Within TPSS, C₁₀H₈Br₂F₂N₂Pt [#2] (under an applied pressure of 0.5 GPa) is found to have a theoretical min. direct gap of 2.291 eV.
Within GGA-PBEsol, CsCl-type SrTe [Pm-3m] is found to have a theoretical min. direct gap of 0.310 eV. In experiments on SrTe (Fm-3m), the smallest direct gap is 3.6 eV (optical spectroscopy).
Within evGW0@r²SCAN, SbGa3Se4Te2 [Cm] is found to have a theoretical min. direct gap of 2.068 eV.
Within DFT-LDA, strontium bismuth selenide (Sr₄Bi₂Se) [#139] (remark: doubtful: the gap is so narrow that the bands may be crossed or inverted) is found to have a theoretical min. direct gap of 0.066 eV.
C₁₈H₁₀S₂ [#14] was studied in HSE06+D3(BJ), where its theoretical min. direct gap equals 3.093 eV.
Within HSE, nickel molybdenum fluoride (NiMoF₆) [#148] (ε_[0001] = +1.2%, uniaxial) is found to have a theoretical min. direct gap of 2.342 eV, a maximum spin magnetic moment on a single atom of 1.805 Bohr magnetons, an energy difference ΔE with respect to the unstrained lattice of 0.336 meV per atom and a uniaxial stress (tension positive) of 0.697 GPa.
Within r²SCAN+D3(BJ), C₆H₆ClNO [#4] is found to have a theoretical min. direct gap of 3.945 eV.
CsKI₂O₆ [#6] (+0.75% biaxial strain parallel to (001)) was studied in vdW-DF-cx, where its theoretical min. direct gap equals 2.998 eV.